Benchmark for alpha-MnAs (P63/mmc)

C13: calculated: r2SCAN meta-GGA 38 GPa | lab: 14 GPa (single crystal, inverted from compliances measured by Dörfler and Bärner)
Formation energy: calculated: BEEF-vdW -0.243 eV/atom; MACE-MPA-0 (a learned potential that was trained on PBE), at its own relaxed structure and not DFT's -0.238 eV/atom; DFT-LDA -0.153 eV/atom; rVV10 -0.137 eV/atom; r2SCAN+D3 -0.466 eV/atom; HSEsol -0.437 eV/atom; r2SCAN meta-GGA -0.446 eV/atom; vdW-DF2 -0.14 eV/atom; revPBE+D3 -0.292 eV/atom; PET-OMATPES (a learned potential that was trained on r2SCAN), at its own relaxed structure and not DFT's -0.525 eV/atom; DFT (PBE) -0.213 eV/atom; PBE0 -0.4 eV/atom; DFT (PBEsol) -0.193 eV/atom; HSE06 hybrid DFT -0.409 eV/atom | lab: -57.7 kJ/mol, or -0.299 eV/atom (formation enthalpy, NiAs type, 298 K); -59.9 kJ/mol, or -0.3104 eV/atom (formation enthalpy, powder); -59 kJ/mol, or -0.306 eV/atom (formation enthalpy, single crystal, 298.15 K); -57 kJ/mol, or -0.295 eV/atom (formation enthalpy, hexagonal, 298 K)
Band gap: calculated: HSE06 hybrid DFT 0.00 eV; PW91 0.00 eV; optB88-vdW 0.00 eV; rVV10 0.00 eV; DFT (PBEsol) 0.00 eV; r2SCAN+rVV10 0.00 eV; r2SCAN meta-GGA 0.00 eV; AM05 0.00 eV; SCAN 0.00 eV; OFR2 0.00 eV; rSCAN 0.00 eV; DFT (PBE) 0.00 eV; LAK 0.00 eV | lab: 0 eV (metallic, no gap)
Bulk modulus: calculated: r2SCAN meta-GGA 69.7 GPa; r2SCAN+rVV10 73 GPa | lab: 28.8 GPa (single crystal, Reuss value from compliances measured by Dörfler and Bärner)
C33: calculated: r2SCAN meta-GGA 112 GPa | lab: 119 GPa (single crystal, inverted from compliances measured by Dörfler and Bärner)
Density: calculated: r2SCAN meta-GGA 6.21 g/cm³; DFT (PBE) 6.76 g/cm³; r2SCAN+rVV10 6.31 g/cm³; OFR2 6.81 g/cm³ | lab: 6.18 g/cm³; 6.3 g/cm³; 6.17 g/cm³ (powder, 293 K); 6.2 g/cm³ (hexagonal, X-ray diffraction)